First-principles data

Task: estimate the GGA-PBEsol result for neutral V_Si in MgZnSiO₄ (I2₁2₁2₁, orthorhombic) (28-atom supercell).
Answer: calculated widest gap near the Fermi level 2.626 eV and calculated gap between filled and empty levels 0.148 eV

Q: What does PET-OMat-S+D3(BJ) (machine-learned potential) give for Ti substituting for Zr in ZrO2 (P42/nmc) (1 in 8)?
A: The substitution energy is 1.53 eV.

Task: estimate the GGA-PBE result for MoMn(100) (Cmmm, orthorhombic) (thickness t = 10.9 Å).
Answer: density of states within about 0.2 eV of the Fermi level 0.898 states/eV per atom, spin polarisation near the Fermi level 13.90 % and largest spin moment on one atom 3.510 μB

Task: estimate the PET-MAD-S 1.6 (machine-learned potential) result for LaThZn (Ima2, orthorhombic) (remark: doubtful: it relaxed to a cell whose proportions differ from the given one's by over 8%).
Answer: volume 27.8 Å³/atom

Task: estimate the r²SCAN result for a (001)-oriented surface of Si (elemental silicon) (C2/m, monoclinic) (slab thickness 17.4 Å, H-passivated).
Answer: electron affinity 4.02 eV

Q: What does PET-OMAD-S+D3(BJ) (machine-learned potential) give for ZnSnBr₆ (R3, rhombohedral)?
A: The bulk modulus is 19 GPa.

Task: estimate the HSEsol result for a (001)-oriented surface of HfTiO₄ (hafnium titanate) (P2/c, monoclinic) (thickness t = 10.1 Å).
Answer: ionization energy 7.10 eV

Task: estimate the GGA-PBE result for alpha-gallium trifluoride.
Answer: lattice constant a 5.115 Å and lattice constant c 13.26 Å
When it is measured, a = 5, c = 12.97 Å (VF3 type).

Task: estimate the GGA-PBEsol result for Li₄Cl₃Br(010) (C2/m, monoclinic) (thickness t = 5.5 Å).
Answer: mean distance to the nearest neighbour 2.468 Å, distance between the film's outermost nuclei 3.896 Å and shortest distance between two atoms 2.394 Å

Q: What does GGA-PBE give for Bi_Te (site 3 of 3) in CdZnSeTe (P3m1, trigonal) (1 of 9 replaced)?
A: The lattice constant a is 4.355 Å, the lattice constant c is 21.73 Å, the mean distance from the doped site to its 4 nearest neighbours is 2.734 Å and the change in volume per atom is 0.198 %.

Task: estimate the r²SCAN result for neutral Bᵢ in LaB₆ (lanthanum hexaboride) (Pm3̄m, cubic) (28-atom supercell).
Answer: largest shift of a host atom 0.764 Å

Q: What does rev-vdW-DF2 give for a sheet of gray As (R-3m) (2 layers) (remark: doubtful)?
A: The cleavage energy is 0.61 J/m2.

Q: What does PBE+D3(BJ) give for neutral V_S (site 1 of 2) in Ga₄TeSe₂S (P3m1, trigonal) (48-atom supercell)?
A: The calculated gap between filled and empty levels is 0.000 eV.

Task: estimate the GGA-PBE result for PbSiGe₂ (P3m1, trigonal).
Answer: density of states at the Fermi level 0.123 states/eV per atom

Task: estimate the GGA-PBEsol result for Ag_Pd in PdAu₂In₃ (Cmmm, orthorhombic) (1 of 6 replaced).
Answer: density of states within about 0.4 eV of the Fermi level 0.350 states/eV per atom

Q: What does HSE06@PBE give for an atomically thin sheet of WSSe (P3̄m1, trigonal) (layer number N = 1)?
A: The calculated band gap is 2.23 eV.
As measured, WSSe (P3m1) has an optical gap of 1.84 eV (film, 1 layer, photoluminescence band centre).